[r²SCAN] rutile RuO₂, +0.5% uniaxial deformation along [100]: V/N = 10.4 A^3/atom; vs experiment: unstrained RuO2 (P42/mnm): volume 10.46 Å³/atom (diffraction)
[rVV10] SiBiSe3 (P-31m): V/N = 28.3 A^3/atom
[r²SCAN] hexagonal InRuAs (indium ruthenium arsenide) (P-62m): V/N = 17.5 A^3/atom
[DFT-LDA] cubic Mg-Y-Au-Cu compound MgYAuCu (F-43m): V/N = 18.3 A^3/atom
[r²SCAN] orthorhombic InAl₃AsBi₃ (Amm2): V/N = 31.2 A^3/atom
[r²SCAN] InGaNSb (Pmn21): V/N = 21.2 A^3/atom
[PET-OMAD-S (machine-learned potential)] tetragonal LaMo₂B₂N (I4/mmm): V/N = 13.3 A^3/atom
[HSE] monoclinic InGaSbAs (Cc): V/N = 28.5 A^3/atom
[MACE-MPA-0 (machine-learned potential)] triclinic Ag₂HgGeTeSSe₂ (P1): V/N = 28.3 A^3/atom
[DFT-LDA] tetragonal Cd₄ZnTe₅ (cadmium zinc telluride) (I-4m2): V/N = 31.9 A^3/atom
[GGA-PBEsol] rhombohedral RaPdCl₆ (radium palladium chloride) (R-3m): V/N = 25.4 A^3/atom
[HSE] trigonal Ba₃PbSn₂O₉ (barium lead tin oxide) (P-3m1): V/N = 14.5 A^3/atom
[BEEF-vdW] tetragonal La-Sc-Pt-Zn compound LaScPt₂Zn (I-4m2): V/N = 21.5 A^3/atom
[vdW-DF-C09] monoclinic CsRb₃Pd₂Te₄ (cesium rubidium palladium telluride) (C2): V/N = 34.7 A^3/atom
[vdW-DF] monoclinic CaNb₂O₆ (calcium niobium oxide) (C2/m), biaxially strained by +0.5% in the (001) plane: V/N = 14.6 A^3/atom; vs experiment: unstrained CaNb2O6 (Pbcn): volume 12.41 Å³/atom (diffraction)
[PET-OMat-S (machine-learned potential)] cubic Sr₂AlNbO₆ (strontium aluminum niobium oxide) (Fm-3m): V/N = 12.2 A^3/atom
[r²SCAN] Pb7Sn3 (C2/m): V/N = 30.1 A^3/atom
[HISS] monoclinic Al₄N₃P (Pm), biaxially strained by +1.5% in the (001) plane: V/N = 12.5 A^3/atom
[r²SCAN] tetragonal HfTiSb (hafnium titanium antimonide) (P4/nmm): V/N = 20.1 A^3/atom
[PET-OMat-S (machine-learned potential)] monoclinic Pb₄SSe₂Te (P2/m), biaxially strained by +0.8% in the (001) plane: V/N = 30.8 A^3/atom
[PBEsol+D3(BJ)] tetragonal Cs₂K₂Mg₄SbAs₃ (I4mm), biaxially strained by +0.75% in the (001) plane: V/N = 28.4 A^3/atom
[HSE] rhombohedral CuSiAsO (R3m): V/N = 16.4 A^3/atom
[GGA-PBEsol] tetragonal V-Ta compound VTa₂ (I4/mmm): V/N = 16.1 A^3/atom
[r2SCANh] trigonal B₂Al₄P₅As (P3m1), biaxially strained by -0.75% in the (0001) plane: V/N = 17.6 A^3/atom
[DFT-LDA] rhombohedral ZnSnAsSb (R3m): V/N = 27.2 A^3/atom
[GGA-PBEsol] monoclinic PbSbO₂Br (P2₁/m): V/N = 22.0 A^3/atom
[GGA-PBEsol] monoclinic ZnCdGa₄O₈ (zinc cadmium gallium oxide) (C2/m): V/N = 10.8 A^3/atom
[SevenNet-l3i5 (machine-learned potential)] tetragonal LiYS₂ (lithium yttrium sulfide) (I4₁/amd), biaxially strained by -0.8% in the (001) plane: V/N = 20.6 A^3/atom
[PET-OMAD-S (machine-learned potential)] cubic Mg-Cu-Cd compound MgCu₂Cd (Fm-3m): V/N = 15.1 A^3/atom
[GAM] tetragonal Rh-Ir-Cu compound RhIrCu₆ (P4/mmm): V/N = 13.0 A^3/atom
[PET-OMAD-S+D3(BJ) (machine-learned potential)] monoclinic W₄SeS₃Te₄ (Cm): V/N = 20.5 A^3/atom
[r²SCAN] rhombohedral InGa₃AlN₅ (indium gallium aluminum nitride) (R3m): V/N = 12.0 A^3/atom